Calculated properties

| Formula | Symmetry | Case | Functional | Remark | Calculated band gap [eV] | measured |
|---|---|---|---|---|---|---|
| BaAl2TiO6 | R-3 | - | PBEsol | - | 3.3 | - |
| C2H14F4O5TeZr | P-1 | - | HSE06+D3(BJ) | - | 5.7 | - |
| Co7Pt | Fm-3m | +1% biaxial strain in the (001) plane | LDA | - | 0.0 | - |
| Hf3PtSe8 | P-1 | ordered P-1 structure | r²SCAN0 | - | 1.5 | - |
| YScAu2Pb2 | P3m1 | - | HSE06 | - | 0.0 | - |
| 3R-gallium selenide | - | uniaxially strained by +1% along [11-20] | HLE17 | - | 1.4 | unstrained GaSe (R3m): band gap = 2.0 eV |
| Cr2Mn3Al | P4/mmm | at 10 gigapascals | LDA | - | 0.0 | - |
| Sc6MnAs2 | P-62m | - | HSE06 | - | 0.0 | - |
| C8H4As2 | P21/c | - | DSH | - | 3.1 | - |
| MnAgIn2Te4 | I-42m | +1.5% biaxial strain parallel to (001) | HSEsol | - | 0.0 | - |
| PuGa2 | P6/mmm | - | HSE06 | doubtful: it relaxed to a cell whose proportions differ from the given one's by over 8% | 0.0 | - |
| Ag2GeSTe2 | Cmc21 | uniaxial [100] strain of +1.6%, laterally clamped | AM05 | - | 0.0 | - |
| Sr3TiGeO7 | I4mm | - | LDA | - | 1.8 | - |
| NbRu2Al | Fm-3m | - | HSE06 | doubtful | 0.2 | - |
| Bi2S2Se | R-3m | - | CAM-B3LYP | - | 4.0 | - |
| Ga3Al3N4P2 | P3m1 | - | r²SCAN-L | - | 0.0 | - |
| HfTi3Ge4 | Pmmm | +2.25% shear strain between [100] and [010] | PBEsol | - | 0.0 | - |
| Pb2Sn2MgS5 | R3m | at 8 gigapascals | r2SCAN | - | 0.0 | - |
| W (tungsten) | Fm-3m | - | LDA | - | 0.0 | W (Im-3m): band gap = 0 eV (a metal, no gap) |
| CrPt6Al | P4/mmm | with the lattice vectors of CrPt6In | OFR2 | - | 0.0 | - |
| Ir7Sn | Fm-3m | on the lattice of Pt7Sn | PBEsol | - | 0.0 | - |
| MnP-type molybdenum monoarsenide | - | strained +2.25% in shear between [001] and [010] | HSE06 | - | 0.0 | - |
| Mg2Hg3Zn2Te7 | R3m | -1.5% biaxial strain parallel to (10-10) | PBEsol | doubtful: the gap is so narrow that the bands may be crossed or inverted | 0.1 | - |
| PbHgSeTe | P4mm | - | HSE06 | - | 0.0 | - |
| Ta2O5 (tantalum pentoxide) | Pbam | uniaxial [100] strain of +2%, laterally clamped | HSE06@PBE | - | 4.9 | unstrained Ta2O5 (phase not stated): band gap = 4.0 eV |
| CuZrF6 (copper(II) hexafluorozirconate) | I4/m | - | HSE06 | doubtful: the cells may differ in a second way, such as a distortion that only some of them made, so their differences needn't come from the stated change | 3.7 | - |
| HfV2SiC4 | P3m1 | at 4 gigapascals | HSE06 | - | 0.0 | - |
| Sr2NiO2ClI | I4mm | - | LDA | - | 0.0 | - |
| Ti2FePdAs2 | I-42d | at 2.5 gigapascals | PBEsol | - | 0.8 | - |
| C2N4O4Te3 | C2/c | uniaxially strained by +1% along [100] | HSEsol | - | 1.3 | - |
| RhCu | Pm-3m | - | HSE06 | - | 0.0 | - |
| Ba2MgF6 | I4/mmm | - | AM05 | - | 7.0 | - |